crystal & space group & case & theory & remark & result & experiment \\
\hline
WMoO$_6$ & Pc & - & r2SCAN & - & density 5.83 g/cm³; energy above competing phases 8 meV/atom; cohesive energy 6.01 eV/atom & - \\
Fe$_3$Ga$_2$ & R$\bar{3}$m & (0001)-oriented surface & r2SCAN & - & work function 4.62 eV & - \\
Ti$_2$VP$_3$O$_{14}$ & R$\bar{3}$ & - & r2SCAN+U & - & magnetic moment 0.00 μB/atom & - \\
RhO2 & Pnma & - & r2SCAN+rVV10 & - & lead of parallel spins over the best other order -13 meV per magnetic atom & - \\
TlCuZn$_{14}$S$_{16}$ & I$\bar{4}$2m & - & r2SCANh & - & calculated band gap with spin-orbit coupling 1.68 eV; density 4.42 g/cm³; energy above competing phases 14 meV/atom & - \\
Lu$_8$Hf$_6$O$_{23}$ & P1 & - & r2SCAN & - & density 9.91 g/cm³; energy above competing phases 38 meV/atom; cohesive energy 7.50 eV/atom & - \\
Ni$_{26}$Pt$_5$AuSnGe$_{30}$B & Pm & - & r2SCAN & - & volume 13.9 Å³/atom & - \\
BaIr4Al4 & P4/nmm & - & r2SCAN+rVV10 & - & formation energy -0.87 eV/atom & - \\
Ba24YTh6PaS56 & Amm2 & - & r2SCAN+rVV10 & - & magnetic moment 0.00 μB/atom & - \\
MoCd$_7$As$_{15}$Se & P1 & (010)-oriented surface & r2SCAN+rVV10 & perhaps lowered by a distortion & surface energy 0.48 J/m2 & - \\
nickel ditelluride (NiTe$_2$) & Pnnm & - & r2SCAN & - & resistivity times mean free path 14.7 10⁻¹⁶ Ω m²; resistivity times mean free path, along the best axis 12.9 10⁻¹⁶ Ω m²; resistivity times mean free path, along the worst axis 17.4 10⁻¹⁶ Ω m²; spin polarisation of the current, negative for the minority spin 0.00 % & - \\
K$_2$RuH$_6$ & Fm$\bar{3}$m & - & HSE06 & - & calculated band gap 2.62 eV & - \\
SiTeS & Cc & - & a fit to the RPA's screening (on r2SCAN's bands) & - & inverse range of the screening 1.18 Å⁻¹ & - \\
Ti$_6$Nb$_{21}$C$_{26}$ & Fm$\bar{3}$m & H$_{\mathrm{i}}$ defect & r2SCAN & - & binding energy of one added H atom 0.40 eV; volume that one added H atom takes up -0.1 Å³; change of the cell's net moment with one H atom added 0.00 μB & - \\
ZnAlON & P4$_2$/m & - & r2SCAN & - & volume 11.5 Å³/atom & - \\
zinc metavanadate (ZnV$_2$O$_6$) & P4$_2$/mnm & - & r2SCAN+rVV10 & - & calculated least direct gap 0.85 eV & ZnV2O6 (C2/m): smallest direct gap 2.6 eV (powder, diffuse reflectance) \\
Ac$_5$RuS$_4$ & P6$_3$/mmc & - & r2SCAN & - & magnetic moment 0.00 μB/atom & - \\
Th$_2$GeTe & R$\bar{3}$m & (10$\bar{1}$7)-oriented surface & PBEsol & - & work function 3.56 eV & - \\
NiOs$_9$Cu$_6$Zn$_2$H$_2$ & P3m1 & - & r2SCAN & - & bulk modulus 238 GPa & - \\
Pd$_7$Se$_2$ & P2$_1$/c & - & r2SCAN & - & shear modulus 33 GPa; Young's modulus 91 GPa & - \\
B3S4F & P3121 & - & HSE06 & - & calculated band gap 4.10 eV & - \\
Hf$_9$Pd$_4$Au & P4/mmm & (107)-oriented surface & r2SCAN & - & surface energy 1.72 J/m2 & - \\
NaInGe$_2$ & C222$_1$ & neutral Va$_{\mathrm{In}}$ defect & r2SCAN+rVV10 & - & change of the net moment by a vacancy 1.29 μB & - \\
W3TeF16 & P1 & - & r2SCAN+rVV10 & - & magnetic moment 0.00 μB/atom & - \\